Calculated properties

| Crystal | Space group | Case | expt. | Method | Remark | Volume [Å³/atom] |
|---|---|---|---|---|---|---|
| Ge5Sn | P3m1, trigonal | - | - | GFN1-xTB (tight binding) | - | 25.6 |
| GaAl4N2P3 | I-4m2, tetragonal | - | - | GGA-PBEsol | - | 15.7 |
| NiPt2Ag3Bi6 | R-3 | - | - | HSEsol | - | 23.0 |
| ZnCdAs2P2 | P1 | - | - | r2SCAN+rVV10 | - | 21.4 |
| KSrNb2O6 | P4/mmm, tetragonal | - | - | HSE | - | 12.8 |
| Ge5C3 | Cm, monoclinic | +2% biaxial strain in the (001) plane | - | LDA | - | 14.1 |
| VNO5 | P4/nmm, tetragonal | - | - | PBEsol+U+D3(BJ)-ATM | - | 10.2 |
| NbPt | Amm2, orthorhombic | +1% uniaxial strain along [001] | - | PET-MAD-S 1.6 (machine-learned potential) | - | 16.7 |
| ZnCd2O3 | Cmc21, orthorhombic | - | - | r²SCAN | - | 14.6 |
| Mg2La2Ag3AuIn2 | C2, monoclinic | - | - | r²SCAN | - | 23.8 |
| ordered Hg0.5Cd0.5Se0.5Te0.25S0.25 | P1, triclinic | - | - | HISS | - | 29.2 |
| Sr4ZnCdBi4 | Cm | - | - | optB88-vdW | - | 35.4 |
| trimanganese silicide | Fm-3m, cubic | - | volume = 11.67 Å³/atom (diffraction) | HISS | doubtful | 15.6 |
| Ag2SiSe3 | Cmc21, orthorhombic | - | - | r2SCAN+D4 | - | 24.3 |
| Nb6C2ON3 | Cm, monoclinic | -1.2% biaxial strain in the (001) plane | - | SevenNet-l3i5 (machine-learned potential) | - | 11.8 |
| Au4Sc | I4/m | - | - | r2SCAN+SOC | - | 17.6 |